[DFT (PBEsol)] α-PbF2 [Pnma] (remark: without LO-TO splitting): highest zone-center phonon frequency = 350 cm-1; vs experiment: PbF2 (Fm-3m): highest zone-centre phonon = 257 cm⁻¹ (300 K, Raman scattering)
[r2SCAN meta-GGA] PdSr₂O₃ [Immm, orthorhombic], +3.6% biaxial strain in the (001) plane (remark: without LO-TO splitting): highest zone-center phonon frequency = 568 cm-1
[PET-OMAD-S+D3(BJ) (machine-learned potential)] CaSbSe₃ [R-3, rhombohedral] (remark: without LO-TO splitting): highest zone-center phonon frequency = 258 cm-1
[DFT (PBE)] ZnBeS₂ [P3m1, trigonal], -3% biaxial strain in the (0001) plane (remark: without LO-TO splitting): highest zone-center phonon frequency = 565 cm-1
[MACE-MPA-0 (machine-learned potential)] GeSnS4 [I-4] (remark: without LO-TO splitting): highest zone-center phonon frequency = 353 cm-1
[r2SCAN meta-GGA] Al₂GaAs₃ [P3m1, trigonal], +2.4% biaxial strain in the (0001) plane, other dimensions held (remark: without LO-TO splitting): highest zone-center phonon frequency = 364 cm-1
[DFT (PBE)] LiC [Immm, orthorhombic], +1% biaxial strain in the (001) plane (remark: without LO-TO splitting): highest zone-center phonon frequency = 1876 cm-1; vs experiment: unstrained LiC (Immm): highest zone-centre phonon = 1872 cm⁻¹ (powder, Raman at room temperature)
[PET-OMAD-S+D3(BJ) (machine-learned potential)] Ga₂TeSe [P-3m1, trigonal] (remark: without LO-TO splitting): highest zone-center phonon frequency = 295 cm-1
[r2SCAN meta-GGA] perovskite potassium magnesium hydride, +1.5% biaxial strain in the (001) plane, other dimensions held (remark: without LO-TO splitting): highest zone-center phonon frequency = 1210 cm-1
[MACE-MPA-0+D3(BJ) (machine-learned potential)] ZnSiN₂ (zinc silicon nitride) [R3m, rhombohedral] (remark: without LO-TO splitting): highest zone-center phonon frequency = 991 cm-1
[DFT (PBEsol)] MgZnO2 [R-3m], +2.4% biaxial strain in the (0001) plane (remark: without LO-TO splitting): highest zone-center phonon frequency = 513 cm-1
[DFT (PBEsol)] BAlN2 [P3m1] (remark: without LO-TO splitting): highest zone-center phonon frequency = 1019 cm-1
[PET-OMAD-S (machine-learned potential)] In2Ga2Al3Sb7 [I-4m2] (remark: without LO-TO splitting): highest zone-center phonon frequency = 318 cm-1
[DFT (PBE)] ReWO₆, isolated sheet, +1.2% biaxial strain in its plane (remark: without LO-TO splitting): highest zone-center phonon frequency = 1035 cm-1
[DFT (PBEsol)] MgBaAs [I4/mmm, tetragonal] (remark: doubtful: it relaxed to a cell whose proportions differ from the given one's by over 8%; without LO-TO splitting): highest zone-center phonon frequency = 278 cm-1
[CHGNet 0.3.0 (machine-learned potential)] Na2VOsO6 [R-3] (remark: without LO-TO splitting): highest zone-center phonon frequency = 699 cm-1